Crystal & Symmetry & Case & Theory & Remark & Average volume per atom [Å3/atom] & measured \\
\hline
Sc2NbSi2 & P4/mbm, No. 127 & - & HSE & - & 17.9 & - \\
WRu3O8 & Immm, No. 71 & - & PET-OMat-S (machine-learned potential) & - & 11.1 & - \\
Cu2SiCl6 & R3, No. 146 & - & HSE06+D3(BJ) & - & 20.2 & - \\
Pd5Ag3 & Cmmm, No. 65 & +0.8% uniaxial strain along [010] & AM05 & - & 15.2 & - \\
MgCu2SiS3Se & Cm, No. 8 & - & GGA-PBEsol & - & 19.0 & - \\
ScInS2 & P63/mmc, No. 194 & -4.5% biaxial strain in the (0001) plane & r²SCAN+rVV10 & - & 20.7 & - \\
SrCdSn2O6 & R3, No. 146 & - & r²SCAN+D3(BJ)-ATM & - & 13.7 & - \\
CaY2InS & P4/mmm, No. 123 & - & GGA-PBEsol & - & 27.2 & - \\
BaCdBiH & P3m1, No. 156 & - & GGA-PBEsol & - & 25.9 & - \\
LaAg2Si2 & I4/mmm, No. 139 & - & PET-OMat-S (machine-learned potential) & - & 19.9 & volume 19.63 Å³/atom (diffraction) \\
spinel ZnGa2O4 & Fd-3m & -1.5% uniaxial strain along [110] & GGA-PBEsol & - & 10.3 & - \\
β-cristobalite silica & I-42d, No. 122 & +3% biaxial strain in the (100) plane & r²SCAN & - & 16.1 & unstrained SiO2 (P3221): volume 12.58 Å³/atom (298 K, diffraction) \\
Nb2CuC & P63/mmc & - & AM05 & - & 13.8 & - \\
Mg6PtIn2 & P-62m & - & vdW-DF-cx & - & 21.4 & - \\
Y2RuZn & P4/mmm, No. 123 & - & OFR2 & - & 20.6 & - \\
Ta5V & P4/mmm, No. 123 & - & r²SCAN & - & 17.3 & - \\
AlRhF6 & R-3, No. 148 & - & GGA-PBEsol & - & 11.2 & - \\
manganese hexafluorotitanate (MnTiF6) & Fm-3m, No. 225 & +1% uniaxial strain along [111] & HSE & - & 15.8 & - \\
gallium vanadate (GaVO4) & I-4, No. 82 & - & HSE & doubtful: two programs disagree under PBEsol & 20.8 & - \\
InAlAsSb & Pmm2, No. 25 & +2.4% uniaxial strain along [010] & GGA-PBEsol & - & 28.6 & - \\
Zr3MoCu2 & P4/mmm & - & GGA-PBEsol & - & 17.3 & - \\
Sn4Pb & I4/m, No. 87 & - & HSEsol & - & 27.1 & - \\
SrMg6Y & P4/mmm, No. 123 & - & GGA-PBEsol & - & 26.9 & - \\
CaCdCu4 & F-43m, No. 216 & - & PET-MAD-S 1.6 (machine-learned potential) & - & 15.4 & - \\
Hf2PtS5Se & P3m1 & +2% uniaxial strain along [1-100] & r²SCAN+D3(BJ)-ATM & - & 22.0 & - \\
ZrTiSi2O8 & C222, No. 21 & - & r²SCAN & - & 10.7 & - \\
full-Heusler MnNi2Al & - & - & r²SCAN+rVV10 & - & 11.9 & - \\
Sr2Mg3O5 & Immm, No. 71 & - & HISS & - & 12.7 & - \\
MoPt2 & Immm, No. 71 & - & LDA & - & 14.7 & volume 14.77 Å³/atom (diffraction) \\
NbTa2Mo & F-43m, No. 216 & - & BLYP & - & 18.1 & - \\
La2Pt4Zn3Ag & C222, No. 21 & - & HSE & - & 20.0 & - \\
CuZn2Ge & Pmm2, No. 25 & - & optB88-vdW & - & 15.6 & - \\